Calculated properties

Task: estimate the rSCAN result for Zr5Cu2In [I4/mmm].
Answer: density of electronic states g(E) within roughly 0.2 eV on either side of the Fermi level 0.816 states/eV per atom

Q: What does optB86b-vdW give for Pt2Cu7 [Immm]?
A: The density of electronic states g(E) within roughly 0.2 eV on either side of the Fermi level is 0.460 states/eV per atom.

Task: estimate the r2SCAN meta-GGA result for CaAuGa6 [P4/mmm] (-1.5% biaxial strain in the (001) plane) (remark: doubtful: the k-mesh, or the interpolation on it, may be too coarse).
Answer: density of electronic states g(E) within roughly 0.2 eV on either side of the Fermi level 0.257 states/eV per atom

Task: estimate the HSE06 hybrid DFT result for CaAgSn2 [P4/nmm].
Answer: density of electronic states g(E) within roughly 0.2 eV on either side of the Fermi level 0.459 states/eV per atom

Q: What does MGGAC give for Pb2HfNbO6 [P4/mmm] (remark: doubtful)?
A: The density of electronic states g(E) within roughly 0.2 eV on either side of the Fermi level is 0.404 states/eV per atom.

Task: estimate the DFT (PBEsol) result for KNp2Te6 [Immm] (remark: doubtful: the average over energy may be far from the value at the Fermi level itself, and can even change the other way).
Answer: density of electronic states g(E) within roughly 0.2 eV on either side of the Fermi level 1.732 states/eV per atom

Q: What does PBEsol+SOC give for Ti3GaC [Pm-3m] (-3% biaxial strain in the (001) plane)?
A: The density of electronic states g(E) within roughly 0.2 eV on either side of the Fermi level is 0.651 states/eV per atom.

Task: estimate the r²SCAN+rVV10 result for Ni3Sb [P63/mmc].
Answer: density of electronic states g(E) within roughly 0.2 eV on either side of the Fermi level 0.709 states/eV per atom

Q: What does r2SCAN meta-GGA give for NiAgRh3 [Cm]?
A: The density of electronic states g(E) within roughly 0.2 eV on either side of the Fermi level is 1.218 states/eV per atom, the spin polarisation near the Fermi level is -21.40 % and the maximum spin magnetic moment on a single atom is 0.830 μ_B.

Task: estimate the r2SCAN meta-GGA result for Ta4Mo3 [I4/mmm] (-1% uniaxial strain along [100]).
Answer: density of electronic states g(E) within roughly 0.2 eV on either side of the Fermi level 0.823 states/eV per atom, elastic strain energy 1.092 meV atom⁻¹ and uniaxial stress (tension positive) -2.277 GPa

Q: What does HSE06 hybrid DFT give for Mg3Cu4Ga [I4/mmm]?
A: The density of electronic states g(E) within roughly 0.2 eV on either side of the Fermi level is 0.189 states/eV per atom, the modulus of rigidity (Hill average) is 46.66 GPa, the polycrystalline Young's modulus (Hill) is 116.5 GPa, the stiffness matrix element C11 is 156.6 GPa, the stiffness matrix element C12 is 22.59 GPa and the stiffness matrix element C13 is 59.88 GPa.

Task: estimate the MS-B86bl result for MnCuGa2 [P4/mmm].
Answer: density of electronic states g(E) within roughly 0.2 eV on either side of the Fermi level 0.349 states/eV per atom, Fermi velocity averaged over the Fermi surface 5.682 10⁵ m/s, spin polarisation near the Fermi level 22.52 % and maximum spin magnetic moment on a single atom 2.637 μ_B

Q: What does DFT (PBEsol) give for CaFe2C2 [I4/mmm] (at 6 GPa)?
A: The density of electronic states g(E) within roughly 0.2 eV on either side of the Fermi level is 0.561 states/eV per atom.

Q: What does rSCAN give for B2 RhFe [Pm-3m]?
A: The density of electronic states g(E) within roughly 0.2 eV on either side of the Fermi level is 0.870 states/eV per atom, the Fermi velocity averaged over the Fermi surface is 3.214 10⁵ m/s, the spin polarisation near the Fermi level is -82.54 % and the maximum spin magnetic moment on a single atom is 3.370 μ_B.
Experimentally, RhFe (Pm-3m) has an ordered moment of 3.1 μB (ordered, for Fe, ferromagnetic phase, approximate).

Task: estimate the HLE17 result for W2TiS2Se2Te2 [P3m1].
Answer: density of electronic states g(E) within roughly 0.2 eV on either side of the Fermi level 0.294 states/eV per atom, spin polarisation near the Fermi level 37.00 % and maximum spin magnetic moment on a single atom 1.275 μ_B

Q: What does HSEsol give for LuNb2Al4 [I4/mmm]?
A: The density of electronic states g(E) within roughly 0.2 eV on either side of the Fermi level is 0.305 states/eV per atom, the modulus of rigidity (Hill average) is 90.83 GPa, the polycrystalline Young's modulus (Hill) is 220.7 GPa, the stiffness matrix element C11 is 223.9 GPa, the stiffness matrix element C12 is 99.15 GPa and the stiffness matrix element C13 is 64.33 GPa.

Task: estimate the DFT-LDA result for B20 NiSi [P213] (+3% shear strain between [001] and [110]).
Answer: density of electronic states g(E) within roughly 0.2 eV on either side of the Fermi level 0.337 states/eV per atom

Task: estimate the vdW-DF-C09 result for HfTiVS6 [P3m1] (on the lattice of HfTiVSe6).
Answer: density of electronic states g(E) within roughly 0.2 eV on either side of the Fermi level 0.341 states/eV per atom, spin polarisation near the Fermi level 83.98 % and maximum spin magnetic moment on a single atom 1.169 μ_B

Task: estimate the r²SCAN+rVV10 result for AlNbRu2Co2 [Imm2].
Answer: density of electronic states g(E) within roughly 0.2 eV on either side of the Fermi level 0.907 states/eV per atom

Task: estimate the DFT-LDA result for TiZnAl [P63/mmc] (+1% uniaxial strain along [1-100]) (remark: doubtful).
Answer: density of electronic states g(E) within roughly 0.2 eV on either side of the Fermi level 0.505 states/eV per atom

Task: estimate the r²SCAN+rVV10 result for PdTe [Fm-3m] (+1% biaxial strain in the (001) plane).
Answer: density of electronic states g(E) within roughly 0.2 eV on either side of the Fermi level 0.579 states/eV per atom, Fermi velocity averaged over the Fermi surface 9.930 10⁵ m/s, elastic strain energy 3.074 meV atom⁻¹ and average in-plane stress (tensile positive) 2.297 GPa

Q: What does r²SCAN-L give for Y2NiZn [P4/mmm]?
A: The density of electronic states g(E) within roughly 0.2 eV on either side of the Fermi level is 0.617 states/eV per atom and the Fermi velocity averaged over the Fermi surface is 4.300 10⁵ m/s.

Q: What does PBEsol+SOC give for Ca2Rh3Pt [R-3m]?
A: The density of electronic states g(E) within roughly 0.2 eV on either side of the Fermi level is 0.843 states/eV per atom.

Task: estimate the optB88-vdW result for Ba3Ag2P4 [C2/m] (remark: doubtful).
Answer: density of electronic states g(E) within roughly 0.2 eV on either side of the Fermi level 0.342 states/eV per atom

Q: What does SCAN give for Mg4CuGa [I422] (at 6 GPa)?
A: The density of electronic states g(E) within roughly 0.2 eV on either side of the Fermi level is 0.335 states/eV per atom.

Q: What does SG4 give for AgCuCoSn [Pmmm] (+1.5% shear strain between [010] and [100])?
A: The density of electronic states g(E) within roughly 0.2 eV on either side of the Fermi level is 0.643 states/eV per atom, the Fermi velocity averaged over the Fermi surface is 3.659 10⁵ m/s, the elastic strain energy is 0.968 meV atom⁻¹ and the shear stress is 1.431 GPa.

Q: What does r2SCAN meta-GGA give for Hf2PtNiSi4 [Pm] (-0.75% biaxial strain in the (001) plane)?
A: The density of electronic states g(E) within roughly 0.2 eV on either side of the Fermi level is 0.249 states/eV per atom, the elastic strain energy is 1.218 meV atom⁻¹ and the average in-plane stress (tensile positive) is -1.782 GPa.

Task: estimate the PBEsol+SOC result for USb2 [P4/nmm] (remark: not the ground state).
Answer: density of electronic states g(E) within roughly 0.2 eV on either side of the Fermi level 1.934 states/eV per atom, maximum spin magnetic moment on a single atom 1.331 μ_B, maximum absolute local orbital moment 2.410 μ_B and ΔE (vs. Pnma phase) -46.06 meV atom⁻¹
Experimentally, USb2 (P4/nmm) has an ordered moment of 1.88 μB (for U).

Task: estimate the DFT (PBEsol) result for L12-ordered AgCu3.
Answer: density of electronic states g(E) within roughly 0.2 eV on either side of the Fermi level 0.307 states/eV per atom, modulus of rigidity (Hill average) 49.95 GPa, polycrystalline Young's modulus (Hill) 134.8 GPa, stiffness matrix element C11 184.8 GPa, stiffness matrix element C12 131.6 GPa and stiffness matrix element C44 76.03 GPa

Q: What does DFT (PBEsol) give for Ti3GeO [Pm-3m]?
A: The density of electronic states g(E) within roughly 0.2 eV on either side of the Fermi level is 1.484 states/eV per atom, the spin polarisation near the Fermi level is 7.90 %, the stiffness matrix element C11 is 159.9 GPa, the stiffness matrix element C12 is 174.2 GPa, the stiffness matrix element C44 is 6.73 GPa and the maximum spin magnetic moment on a single atom is 0.186 μ_B.

Task: estimate the DFT (PBEsol) result for Au4InSb3 [Cmmm] (+1.5% biaxial strain in the (010) plane, other dimensions held).
Answer: density of electronic states g(E) within roughly 0.2 eV on either side of the Fermi level 0.455 states/eV per atom, elastic strain energy 6.806 meV atom⁻¹ and average in-plane stress (tensile positive) 3.050 GPa

Q: What does r²SCAN+SOC give for AuIn2 [Fm-3m] (+0.75% uniaxial strain along [111])?
A: The density of electronic states g(E) within roughly 0.2 eV on either side of the Fermi level is 0.327 states/eV per atom, the Fermi velocity averaged over the Fermi surface is 11.52 10⁵ m/s, the elastic strain energy is 0.043 meV atom⁻¹ and the uniaxial stress (tension positive) is 0.308 GPa.